Calculated properties

Q: What does revPBE give for tetragonal TaTiN₂ (P4/mmm, tetragonal) (+2.4% (001) biaxial strain)?
A: The atomic volume is 10.8 Å³/atom.

Task: estimate the r²SCAN result for bcc iron.
Answer: atomic volume 11.7 Å³/atom
Measurements on it find a volume of 11.78 Å³/atom (diffraction).

Task: estimate the PET-MAD-S 1.6 (machine-learned potential) result for hexagonal Pt₄GePb (P-6m2, hexagonal).
Answer: atomic volume 16.9 Å³/atom

Q: What does PBEsol give for platinum?
A: The atomic volume is 15.0 Å³/atom.
Experiment gives Pt (Fm-3m) a volume of 15.09 Å³/atom (diffraction).

Task: estimate the EAM (force field) result for cubic AlAg (Pm-3m, cubic).
Answer: atomic volume 17.9 Å³/atom
Experiment gives AlAg (R-3m) a volume of 17.18 Å³/atom (diffraction).

Q: What does PBE+D3(BJ) give for 2H-WSe2 (P63/mmc) (-0.8% biaxial strain in the (0001) plane)?
A: The atomic volume is 19.6 Å³/atom.
Experimentally, unstrained WSe2 (P63/mmc) has a volume of 20.15 Å³/atom (diffraction).

Task: estimate the PBE+U result for hexagonal Cu₂OSe (P-6m2, hexagonal).
Answer: atomic volume 13.4 Å³/atom

Task: estimate the PBE result for monoclinic TaVS₅ (Pm, monoclinic).
Answer: atomic volume 22.2 Å³/atom

Q: What does LAK give for trigonal Ga₅AlSb₆ (P3m1, trigonal)?
A: The atomic volume is 30.8 Å³/atom.

Task: estimate the PBE result for TaNbC2 (P-6m2).
Answer: atomic volume 13.2 Å³/atom

Q: What does rVV10 give for trigonal Mo₃CrS₄Se₄ (P3m1, trigonal) (+1.6% axial strain in the [11-20] direction)?
A: The atomic volume is 19.6 Å³/atom.

Q: What does PBEsol give for orthorhombic FeCo₂NiB₂ (Fmm2, orthorhombic) (-2% (100) biaxial strain)?
A: The atomic volume is 8.3 Å³/atom.